Computed values

Crystal  Space group  System  Functional  Calculated band gap [eV]  experiment
CaSi4U  No. 119  1/1 superlattice  optB86b-vdW  0.00  -
GeSSe  No. 7  1/1 superlattice  vdW-DF-cx  1.77  -
PdPtV6  No. 115  2/2 superlattice  revTPSS  0.00  -
Cs2Pb2AsP  R3m  1 + 1 superlattice  PBEsol  0.61  -
GaLiNiRu  No. 216  -  r2SCAN  0.00  -
davemaoite (monocalcium silicate)  No. 221  -  vdW-DF3-opt1  3.95  -
InRuSn  No. 127  1/1 superlattice  v2-sregTM  0.00  -
Au2CuNi2PdSn4  No. 156  1/1 superlattice  optPBE-vdW  0.00  -
IrRhGe2  P21/c  2 + 2 superlattice  HSE06  0.00  -
Fe3Ge  Fm-3m  -  PBEsol+DMFT  0.00  -
HfNiGe  P-6m2  -  PBEsol  0.00  -
yttrium indate  No. 194  -  evGW0@PBEsol  3.61  YInO3 (P63cm): band gap = 3.8 eV (powder, diffuse reflectance edge)